At the HSEsol level, the Ru-Co-Ni-Al compound Ru2CoNi2Al3 (R3m) (+3% uniaxial strain along [1-100]) (remark: doubtful: the cells may be in different spin or electronic states, so their differences needn't come from the stated change) shows a density of states N(E) averaged over approximately E_F ± 0.2 eV of 0.266 states/eV per atom, a degree of spin polarisation around E_F of -4.47 % and a maximum site-projected spin moment of 2.346 μ_B.
At the HSE06 level, ordered MnSi0.5Ge0.5 (P21) (+1.6% biaxial strain in the (001) plane) shows a density of states N(E) averaged over approximately E_F ± 0.2 eV of 0.307 states/eV per atom, a degree of spin polarisation around E_F of -18.12 % and a maximum site-projected spin moment of 2.892 μ_B.
According to r2SCAN, MgZn6S6Se (R3m) (+2% biaxial strain in the (0001) plane, other dimensions held) has a hole effective mass (harmonic mean over directions) of 0.481 m₀, a strain-induced change in total energy of 8.273 meV/atom and an avg. in-plane stress (+ = tension) of 3.238 GPa.
At the PBEsol level, Li2ThBi2 (P-3m1) shows a hole effective mass (harmonic mean over directions) of 0.259 m₀.
According to r2SCAN, the Mg-La-Ag compound Mg3La4Ag (P4/mmm) has a formation enthalpy of -0.17 eV per atom.
At the SevenNet-0 (machine-learned potential) level, La2AsN (P4/mmm) (-1.2% uniaxial strain along [110]) shows an atomic volume of 24.3 Å^3/atom.
According to r2SCAN, α-tungsten monoboride (I41/amd) (+0.5% biaxial strain in the (110) plane) has a lattice strain perpendicular to the (110) planes of -0.292 %.
At the r2SCAN+D3(BJ) level, ordered GaSe0.625S0.375 (P3m1) (-1% biaxial strain in the (0001) plane) shows an a of 3.652 Å, a ρ of 4.736 g/cc, a mean distance to the closest neighbouring atom of 2.398 Å, a shortest S nearest-neighbour distance of 2.348 Å and a distance from S to its farthest first-shell neighbor of 2.349 Å.
According to SevenNet-0 (machine-learned potential), the cadmium mercury magnesium telluride CdHgMgTe3 (I4mm) (at 1 GPa) has an atomic volume of 27.9 Å^3/atom.
At the HSE06 level, La4NbAs2Te (P2/m) shows an atomic volume of 30.7 Å^3/atom.
According to BEEF-vdW, the Pd-Co-Pt-Ni compound Pd3CoPtNi5 (Pm) has a magnetization M of 0.64 Bohr magnetons per atom.
According to HSE06+D3, C5H3I2N (Fmm2) (+0.75% uniaxial strain along [100]) has an atomic volume of 17.2 Å^3/atom. When unstrained C5H3I2N (Fmm2) is measured, the volume is 16.30 Å³/atom (148 K, diffraction).
According to PBEsol+D3(BJ), TeSeO4 (Pmm2) has a calculated electronic band gap of 1.50 eV.
According to PBEsol, the lithium tantalum bismuth oxide Li2TaBiO6 (R3) (remark: without LO-TO splitting) has a highest optical phonon frequency at Γ of 771 cm-1.
At the PET-OMat-S (machine-learned potential) level, the Be-Ti-Ir-Al compound BeTiIrAl (F-43m) (remark: without LO-TO splitting) shows a highest optical phonon frequency at Γ of 378 cm-1.
At the PBEsol level, the cesium platinum arsenide Cs2PtAs2 (Cmcm) shows a polycrystalline shear modulus in the Voigt-Reuss-Hill approximation of 9.41 GPa, an E_VRH of 24.34 GPa, a ν_VRH of 0.293, a longitudinal sound velocity v_l (polycrystalline) of 2.285 km/s and a speed of sound (shear waves, polycrystal) of 1.236 km/s.
At the rev-vdW-DF2 level, SnTeSe4 (C2/m) shows a formation enthalpy of -0.17 eV per atom.
According to WC, the Cr-Hg compound CrHg3 (I4/mmm) (remark: not the ground state) has a density of states N(E) averaged over approximately E_F ± 0.4 eV of 0.484 states/eV per atom and a maximum site-projected spin moment of 3.875 μ_B.
According to EAM (force field), the Ti-Co-Al compound TiCo6Al6 (Immm) has a polycrystalline shear modulus in the Voigt-Reuss-Hill approximation of 25.18 GPa, an E_VRH of 68.27 GPa, a ν_VRH of 0.356, a longitudinal sound velocity v_l (polycrystalline) of 4.778 km/s, a speed of sound (shear waves, polycrystal) of 2.261 km/s and a Debye temperature Θ_D from the average sound velocity of 309.9 K.
At the PET-OMat-S (machine-learned potential) level, the palladium silver antimonide Pd3Ag2Sb (Cmmm) shows a formation enthalpy of -0.23 eV per atom.
According to PET-OMat-S (machine-learned potential), the La-Cu-Al-Ga compound La2Cu2AlGa5 (Amm2) (+2.4% uniaxial strain along [001]) has a strain-induced change in total energy of 2.236 meV/atom and a longitudinal stress in uniaxial tension (+) or compression (−) of 1.551 GPa.
According to r2SCAN, In2Ga2STe5 (Cm) (+3% biaxial strain in the (100) plane) has a calculated direct band gap of 0.344 eV.
At the r2SCAN level, the W-Ni-Ru compound WNiRu (Cmmm) shows a formation enthalpy of 0.10 eV per atom.
According to PBEsol, the scandium rhodium boride ScRh3B (Pm-3m) has a calculated electronic band gap of 0.00 eV.